{"compound": "tetragonal CuCr2O4", "space_group": "I41/amd", "method": "optPBE-vdW", "density of states within about 0.4 eV of the Fermi energy [states/eV per atom]": 0.554, "degree of spin polarisation around EF [%]": 98.12, "largest atomic spin magnetic moment [Bohr magnetons]": 2.588, "experiment": "ordered moment = 2.61 μB (for Cr, the total of its ferrimagnetic and antiferromagnetic components, at 2 K, by neutron diffraction, on a powder)"}
{"compound": "NaCrF6", "space_group": "R-3", "system": "V substituting for Cr, 1 in 4", "method": "GGA-PBEsol", "lattice parameter along the a axis [angstrom]": 5.669, "c-axis length [angstrom]": 14.13, "average distance from the impurity site to the 6 nearest atoms [angstrom]": 1.781, "ΔV/V (per-atom volumes) [%]": 0.696}
{"compound": "Nb2C", "space_group": "Pbcn", "system": "Mo substituting for Nb, 1 in 16", "method": "HISS", "density of states within about 0.4 eV of the Fermi energy [states/eV per atom]": 0.267}
{"compound": "tetragonal Fe5Co3", "space_group": "I4/mmm", "method": "HISS", "calculated energy gap [eV]": 0.00}
{"compound": "Pb8SeSTe6", "space_group": "P-1", "method": "LDA", "remark": "doubtful: the result may have an error that comes from the set-up or the analysis", "conduction-band effective mass [m₀]": 0.11}
{"compound": "orthorhombic BeZnS2", "space_group": "Pmc21", "system": "(010) slab, film thickness 12.5 Å", "method": "GGA-PBEsol", "surface energy [J/m2]": 0.58}
{"compound": "tetragonal Y4AgIn", "space_group": "P4/mmm", "system": "Pd incorporated on the Ag sublattice, 1 of 4 replaced", "method": "PET-OMat-S (machine-learned potential)", "substitution energy [eV]": -0.91}
{"compound": "Y2Pt2Bi", "space_group": "P4/mbm", "system": "(100) surface, 7.9 Å film", "method": "r2SCAN+SOC", "workfunction [eV]": 3.44}
{"compound": "orthorhombic PdAuCu2Sn2", "space_group": "Imma", "method": "LDA", "remark": "doubtful: it includes the strain energy of another functional's geometry", "excess enthalpy over a mechanical mixture of P4/nmm PdCuSn and P4/nmm AuCuSn [meV atom⁻¹]": 3.230}
{"compound": "Ru2NiCuAl2", "space_group": "P4mm", "system": "neutral Ni-on-Cu antisite, 24-atom cell", "method": "r²SCAN", "avg. 1NN radial relaxation around the defect (+ outward, − inward) [angstrom]": -0.015, "largest host-atom relaxation distance [angstrom]": 0.028}
{"compound": "monoclinic In3GaAl2As6", "space_group": "Cm", "system": "neutral Ga-on-Al antisite (site 1 of 2), 36-atom simulation cell, with respect to the elemental phases", "method": "GGA-PBEsol", "formation energy E_f [eV]": 0.27}
{"compound": "monoclinic La3Ru2Cu4", "space_group": "C2/m", "system": "(110) slab, film thickness 7.8 Å", "method": "TASK", "workfunction [eV]": 2.55}